Computed values

1. In2Al3NP4 (Cm, #8), +2% (010) biaxial strain, out-of-plane dimension fixed: DFT (PBEsol) hole effective mass m_h* harmonically averaged over directions 0.415 m_e, energy difference ΔE with respect to the unstrained lattice 10.05 meV per atom, average in-plane stress (tensile positive) 3.976 GPa
2. ordered Sn0.25Ge0.5625Si0.1875 (P3m1, #156): DFT (PBEsol) unit-cell edge length a 4.111 Å, length of lattice vector c 27.31 Å, ρ 5.039 g/cm^3, mean nearest-neighbor separation 2.494 Å
3. Li2Y (Fd-3m): DFT-LDA electronic density of states near the Fermi level (within about 0.2 eV) 0.860 states/eV per atom, isotropic shear modulus μ (Hill approximation) 9.11 GPa, E_VRH 24.62 GPa, second-order elastic constant C11 42.97 GPa, second-order elastic constant C12 19.95 GPa, second-order elastic constant C44 7.79 GPa
4. ReO3-type tungstic oxide: r²SCAN+rVV10 (remark: doubtful: it includes the strain energy of another functional's geometry) formation enthalpy -2.3 eV atom⁻¹ [expt.: formation enthalpy = -2.18 eV/atom (ReO3 type)]
5. rhombohedral barium titanium oxide (R3m, #160), uniaxial strain ε = -3% along [0001]: PW91 energy difference ΔE with respect to the unstrained lattice 8.669 meV per atom, uniaxial tensile stress (negative in compression) -6.852 GPa
6. Zn4Hg2SeSTe4 (C2, #5): PET-OMat-S (machine-learned potential) formation enthalpy -0.4 eV atom⁻¹
7. TiCoAl4 (R-3m, #166): PET-OMat-S (machine-learned potential) cell volume per atom 17 Å^3/atom
8. ordered Ga0.5Al0.5Bi (P-4m2, #115): DFT (PBEsol) (remark: doubtful) second-order elastic constant C44 24.36 GPa, isotropic Poisson ratio (VRH) 0.305, longitudinal acoustic velocity (polycrystalline average) 3.194 km s⁻¹, transverse sound velocity v_t of the polycrystalline aggregate 1.692 km s⁻¹, θ_D from elastic constants 177.6 K
9. Ag3Co3Sn2 (R3m): SevenNet-l3i5 (machine-learned potential) cell volume per atom 16 Å^3/atom
10. 2H-carborundum, uniaxial strain ε = -1.5% along [0001]: DFT-LDA (remark: without LO-TO splitting) ω_max(Γ) 871 cm^-1 [expt.: unstrained SiC (3C (zinc blende), F-43m): highest zone-centre phonon = 797.5 cm⁻¹ (292 K, FTIR reflectance)]
11. elemental silicon: HSE06@PBE calculated band gap E_g 1.2 eV [expt.: band gap = 1.1 eV (diamond cubic)]
12. V6GeSi (Pm-3), -2.4% uniaxial strain along [001]: DFT (PBE) electronic density of states near the Fermi level (within about 0.2 eV) 1.367 states/eV per atom, energy difference ΔE with respect to the unstrained lattice 4.285 meV per atom, uniaxial tensile stress (negative in compression) -5.302 GPa